orthorhombic Sn2ZrGeO8 [Cmm2]
functional: SevenNet-0 (machine-learned potential)
remark: without LO-TO splitting
top zone-centre optical mode: 740 cm⁻¹

trigonal Bi2Ag3AsSe6 [P-3m1]
functional: PET-MAD-S 1.6 (machine-learned potential)
remark: without LO-TO splitting
top zone-centre optical mode: 188 cm⁻¹

wurtzite MgTe, at 6 GPa
functional: DFT (r2SCAN)
remark: without LO-TO splitting
top zone-centre optical mode: 307 cm⁻¹

RbF [P63/mmc]
functional: WC
remark: without LO-TO splitting
top zone-centre optical mode: 175 cm⁻¹
experiment: RbF (Fm-3m): highest zone-centre phonon = 156 cm⁻¹ (far-infrared reflection)